First-principles data

rhombohedral sodium metaphosphate (NaPO3) (R3m) by r2SCAN meta-GGA => hole eff. mass (directional harmonic avg.) 2.241 mₑ
orthorhombic tungstic oxide (WO3) (Pbca) by LAK (remark: doubtful) => hole eff. mass (directional harmonic avg.) 1.632 mₑ
rhombohedral O6SiSnZn2 (R3), (0001)-plane biaxial strain: +1.6% by DFT (PBEsol) => hole eff. mass (directional harmonic avg.) 2.333 mₑ, E_strain 6.515 meV per atom, average in-plane normal stress (+ tensile, − compressive) 6.600 GPa
trigonal HfO9Pb3Zr2 (P3m1) by DFT-LDA => hole eff. mass (directional harmonic avg.) 0.895 mₑ
monoclinic HfN2OSi (Cm) by SCAN => hole eff. mass (directional harmonic avg.) 1.415 mₑ
GaAl5P6 (Cm) by DFT-LDA => hole eff. mass (directional harmonic avg.) 0.305 mₑ
orthorhombic bismuth triselenide (Bi2Se3) (Pnma), (010)-plane biaxial strain: -3% by DFT-LDA => hole eff. mass (directional harmonic avg.) 0.341 mₑ, E_strain 9.963 meV per atom, average in-plane normal stress (+ tensile, − compressive) -2.064 GPa [expt.: unstrained Bi2Se3 (R-3m): hole mass 0.125 m_e]
trigonal BeCdHgSe3 (P3m1) by r2SCAN+SOC => hole eff. mass (directional harmonic avg.) 0.173 mₑ
hexagonal Ge3N8Si3 (P-6) by DFT (PBEsol) (remark: doubtful) => hole eff. mass (directional harmonic avg.) 3.980 mₑ
orthorhombic HfO4Sn (Pmma), (100)-plane biaxial strain: -3% by r2SCAN meta-GGA => hole eff. mass (directional harmonic avg.) 3.722 mₑ, E_strain 27.30 meV per atom, average in-plane normal stress (+ tensile, − compressive) -7.435 GPa
triclinic SSeSn (P1) by r2SCAN+D3(BJ) => hole eff. mass (directional harmonic avg.) 0.658 mₑ
2H-tungsten(IV) selenide (P6_3/mmc) by PBE+D3(BJ) => hole eff. mass (directional harmonic avg.) 0.825 mₑ [expt.: WSe2 (1H monolayer, P63/mmc): hole mass 0.4 m_e (monolayer, doped, scanning SET compressibility)]
ZnGeO3 (C2/c), +2.4% uniaxial strain along [001] by DFT (PBE) (remark: doubtful) => hole eff. mass (directional harmonic avg.) 4.829 mₑ
rhombohedral AlN2Sc (R-3m) by DFT-LDA => hole eff. mass (directional harmonic avg.) 0.437 mₑ
SnGeC2 (Cm), +0.5% biaxial strain in the (001) plane by r2SCAN meta-GGA => hole eff. mass (directional harmonic avg.) 0.366 mₑ, E_strain 0.818 meV per atom, average in-plane normal stress (+ tensile, − compressive) 2.033 GPa
monoclinic Ga2InN4Y (P2/m) by DFT (PBEsol) (remark: doubtful: the gap is so narrow that the bands may be inverted) => hole eff. mass (directional harmonic avg.) 0.510 mₑ
orthorhombic Cd2Te3Zn (Cmc2_1), (010)-plane biaxial strain: -1% by DFT (PBEsol) => hole eff. mass (directional harmonic avg.) 0.182 mₑ, E_strain 1.602 meV per atom, average in-plane normal stress (+ tensile, − compressive) -0.709 GPa
monoclinic Ga3In5S3Se5 (Pm), (001)-plane biaxial strain: +2% by r2SCAN+D3(BJ) => hole eff. mass (directional harmonic avg.) 0.250 mₑ, E_strain 6.289 meV per atom, average in-plane normal stress (+ tensile, − compressive) 1.904 GPa
Mg2GeSiO6 (Cc), +2.4% uniaxial strain along [010] by DFT (PBE) => hole eff. mass (directional harmonic avg.) 4.242 mₑ, E_strain 1.817 meV per atom, longitudinal stress in uniaxial tension (+) or compression (−) 2.239 GPa
senarmontite (diantimony trioxide), (001)-plane biaxial strain: +1% by DFT-LDA (remark: doubtful) => hole eff. mass (directional harmonic avg.) 1.823 mₑ
rhombohedral Bi2GaO6Sc (R3), lattice fixed to that of ScBi2AlO6 by LAK (remark: doubtful) => hole eff. mass (directional harmonic avg.) 3.882 mₑ
orthorhombic O6SnSrTi2 (Amm2) by DFT (PBE) => hole eff. mass (directional harmonic avg.) 1.616 mₑ
rhombohedral Cd7S5Se2 (R3m) by DFT (PBE) => hole eff. mass (directional harmonic avg.) 0.307 mₑ
orthorhombic CdClCsI2 (Pmmm), (010)-plane biaxial strain: +1% by DFT (PBE) (remark: doubtful) => hole eff. mass (directional harmonic avg.) 0.653 mₑ
trigonal Al3N6ScY2 (P3m1) by vdW-DF-C09 => hole eff. mass (directional harmonic avg.) 3.103 mₑ
beta-GaSe (P63/mmc) by SCAN => hole eff. mass (directional harmonic avg.) 0.263 mₑ [expt.: hole mass 0.8 m_e (hexagonal, in the basal plane)]
GeSe, sheet, +1.6% biaxial strain in its plane by DFT-LDA => hole eff. mass (directional harmonic avg.) 0.150 mₑ, E_strain 4.324 meV per atom, average in-plane stress (tensile positive) 1.121 N/m
β-lead difluoride, (001)-plane biaxial strain: -1.2% by WC+SOC (remark: doubtful) => hole eff. mass (directional harmonic avg.) 4.746 mₑ
hexagonal AlBiLa2O6 (P-6m2) by r2SCAN meta-GGA => hole eff. mass (directional harmonic avg.) 1.057 mₑ
BaGeCO (P3m1) by PBE+D3(BJ) (remark: doubtful) => hole eff. mass (directional harmonic avg.) 2.259 mₑ
monoclinic hafnium titanate (HfTiO4) (P2/c) by DFT (PBE) (remark: doubtful) => hole eff. mass (directional harmonic avg.) 1.809 mₑ
LaYAl2O6 (P4/mmm), +2.25% shear strain between [110] and [001] by r2SCAN meta-GGA => hole eff. mass (directional harmonic avg.) 0.859 mₑ, E_strain 2.676 meV per atom, shear stress τ 3.682 GPa